Computed values

crystal, symmetry, functional, remark, E_f [eV/atom], expt.
NbW2ZrSi4, Pm, GGA-PBEsol, -, -0.4, -
InGaNAs, P3m1, PET-OMat-S (machine-learned potential), -, 0.2, -
orthorhombic tridymite (SiO₂), C222₁, revPBE+D3(BJ), -, -2.5, "SiO2 (P3221): formation enthalpy -910.6 kJ/mol (298.15 K, CODATA key value)"
rhombohedral Al₄C₃, -, SevenNet-0+D3(BJ) (machine-learned potential), -, -0.1, "formation enthalpy -208 kJ/mol, or -0.3079 eV/atom (powder, 298.15 K, oxygen bomb combustion calorimetry)"
tetragonal ZrO₂, -, DFT-LDA, doubtful: it includes the strain energy of another functional's geometry, -3.9, "ZrO2 (phase not stated): formation enthalpy -1098 kJ/mol, or -3.793 eV/atom (298.15 K)"
NbZr₂TiSi₄, Pm, LAK, doubtful: it includes the strain energy of another functional's geometry, -0.8, -
ZrSi₂N₄, Fd-3m, revPBE, doubtful: it includes the strain energy of another functional's geometry, -0.9, -
LaCu₂Pt₃, Cmmm, GGA-PBE, doubtful: it includes the strain energy of another functional's geometry, -0.6, -